DFT results

When AlTe in R3m is calculated with HSE06+D3(BJ), the calculated min. direct gap is 2.437 eV.
We ran HSE06 on L10 FePt in P4/mmm (uniaxial [100] strain of +2%) and found that its magnetic moment per atom is 1.85 μ_B/atom. In the lab, unstrained FePt (P4/mmm) shows a net moment of 1.7 μB/atom.
We ran HSE06 on O$_{6}$Sr$_{2}$TiZr in C2/m (ε$_{biax}$ = +0.8% in the (001) plane) and found that its calculated bandgap energy is 4.13 eV.
When SSe$_{2}$TeZn$_{4}$ in Pm is calculated with BEEF-vdW (remark: doubtful: it relaxed to a cell whose proportions differ from the given one's by over 8%), the volume per atom is 26.4 Å³ per atom.
When F$_{4}$Li$_{2}$Zn in I4/mmm is calculated with PBEsol, the CBM effective mass is 0.65 m_e.
When Ge$_{4}$PdPt$_{3}$Zr$_{4}$ in P$\bar{4}$3m is calculated with OFR2, the CBM effective mass is 0.96 m_e.
When Li$_{4}$PbRh$_{4}$Si$_{3}$ in I4mm is calculated with OFR2, the DOS within ~0.4 eV of E$_{F}$ is 0.233 states/eV per atom.
We ran PET-OMAD-S (machine-learned potential) on CGe$_{8}$Si in Imm2 (ε$_{biax}$ = -3.6% in the (001) plane) and found that its strain energy per atom is 23.53 meV per atom and its average of the two in-plane principal stresses (tension taken as positive) is -5.485 GPa.
We ran r2SCAN+D3(BJ)-ATM on Hg$_{3}$MgSeTe$_{3}$ in R3m and found that its volume per atom is 33.1 Å³ per atom.
When Au2Cu2SnSb in I4mm (+1% biaxial strain in the (001) plane) is calculated with PBEsol, the volume per atom is 18.2 Å³ per atom.
We ran TM on PV$_{3}$ in Pm$\bar{3}$n and found that its DOS within ~0.2 eV of E$_{F}$ is 0.660 states/eV per atom.
When Ba$_{2}$FeLi in R3m is calculated with r²SCAN (remark: not the ground state; doubtful: the run may have ended in a false, metastable or unconverged electronic or spin state), the lowest optical phonon frequency at Γ (imaginary shown as negative) is -312.1 cm^-1.
We ran PBEsol on AgCu2PSe4 in I-42m (remark: doubtful: the gap is so narrow that the bands may be crossed or inverted) and found that its calculated bandgap energy is 0.08 eV.
When Hf$_{2}$Se$_{4}$SnTe$_{2}$ in P3m1 is calculated with rVV10, the DOS within ~0.2 eV of E$_{F}$ is 0.234 states/eV per atom, the arithmetic mean of the Voigt and Reuss shear moduli is 14.64 GPa, the Hill-averaged Young's modulus is 37.97 GPa, the elastic constant C$_{11}$ is 81.84 GPa, the elastic constant C$_{12}$ is 25.47 GPa and the elastic constant C$_{13}$ is 12.85 GPa.
When AlMnMoW in F$\bar{4}$3m (in the unit cell of WMnFeAl) is calculated with PBEsol (remark: without LO-TO splitting), the top zone-centre optical mode is 413 cm^-1.
We ran r2SCAN+D4 on AsMgO$_{3}$ in R$\bar{3}$ and found that its lowest optical phonon frequency at Γ (imaginary shown as negative) is -76.52 cm^-1, its mean electronic dielectric constant ε$_{∞}$ is 4.973, its orientationally averaged refractive index in the long-wavelength limit is 2.230 and its birefringence Δn (n$_{e}$ − n$_{o}$) is -0.072.
We ran RS-DDH on Cl$_{6}$Cs$_{2}$KY in Fm$\bar{3}$m and found that its calculated bandgap energy is 8.36 eV.
When CdI2-type S$_{2}$Si in P$\bar{3}$m1 (uniaxial [11$\bar{2}$0] strain of +0.75%) is calculated with PET-OMAD-S+D3(BJ) (machine-learned potential), the lowest optical phonon frequency at Γ (imaginary shown as negative) is 252.7 cm^-1.
When BeCd4SeTe4 in Imm2 is calculated with PET-OMat-S (machine-learned potential), the arithmetic mean of the Voigt and Reuss shear moduli is 15.44 GPa, the Hill-averaged Young's modulus is 41.00 GPa, the VRH Poisson's ratio is 0.328, the aggregate compressional wave velocity V$_{P}$ is 3.325 km s⁻¹, the transverse elastic wave velocity in the polycrystal is 1.683 km s⁻¹ and the θ$_{D}$ from elastic constants is 177.1 K.
When AsGa$_{4}$P$_{3}$ in P3m1 is calculated with N12, the volume per atom is 20.5 Å³ per atom.
When AlPtRuZn in F$\bar{4}$3m is calculated with HSE06, the calculated bandgap energy is 0.00 eV.
When solid hydrogen peroxide (HO) (at a pressure of 8 GPa) is calculated with rVV10, the lowest optical phonon frequency at Γ (imaginary shown as negative) is 133.2 cm^-1.
We ran HSE06 on YIrAl in P-62m and found that its calculated bandgap energy is 0.00 eV.
When GaOTi in P4/nmm is calculated with HSE06, the calculated bandgap energy is 0.00 eV.